DFT results

LaO<sub>8</sub>ScTa<sub>2</sub> (#1), phosphorus substitutional on oxygen (site 3 of 8), 1 in every 16 substituted
functional: DFT (PBE)
remark: doubtful: it includes the strain energy of another functional's geometry
energy of substitution: 6.41 eV

selenium disulphide (#5)
functional: DFT (LDA)
remark: doubtful: the cell and its end members may not have kept one structure
ΔE<sub>mix</sub> vs. P3221 Se and P3221 S: 21.84 meV per atom

CsCl-type iron monoaluminide
functional: DFT (PBE)
electronic DOS in a window of about ±0.2 eV centered on the Fermi energy: 1.111 states/eV per atom
average v<sub>F</sub>: 3.085 10⁵ m/s
spin polarization around the Fermi energy: -75.17 %
largest atomic spin magnetic moment: 0.749 μ_B
measured: ordered moment 0 μB (for Fe)

R8 germanium(11-20) surface, 7.5 Å layer with hydrogen surface passivation
functional: DFT (r2SCAN)
valence band maximum below the vacuum level: 4.84 eV

Cd<sub>2</sub>In<sub>2</sub>O<sub>5</sub> (#164), sheet, number of layers: 2
functional: HSE06@PBE
valence band maximum below the vacuum level: 8.87 eV

Mg<sub>3</sub>O<sub>2</sub>S<sub>2</sub>Zn (#65)
functional: DFT (PBEsol)
heat of formation: -1.53 eV atom⁻¹

AsIn<sub>3</sub>Sb<sub>2</sub> (#8), neutral vacant arsenic site, +2.25% biaxial (001) strain, 30-atom supercell, elemental reference states
functional: DFT (PBEsol)
remark: doubtful
energy of formation: 2.19 eV

ordered NiSe<sub>0.5</sub>S<sub>0.5</sub> (#187)
functional: DFT (PBEsol)
electronic DOS in a window of about ±0.2 eV centered on the Fermi energy: 0.660 states/eV per atom
average v<sub>F</sub>: 3.636 10⁵ m/s

Ru4GeSi3 (R3)
functional: DFT (r2SCAN)
unit cell dimension a: 6.680 Å
c-axis lattice parameter: 8.286 Å

Sb2Se3 (Pnma), sheet, 1 layer
functional: PBE+D3(BJ)
conduction band minimum below the vacuum level: 4.36 eV
measured: Sb2Se3 (Pnma): electron affinity 4.15 eV

BiNaO<sub>2</sub>(001) surface (#15), 9.6 Å thick film
functional: HSE06@PBE
conduction band minimum below the vacuum level: 2.45 eV

HfO<sub>4</sub>W (#4)
functional: DFT (PBEsol)
shortest nearest-neighbor distance: 2.002 Å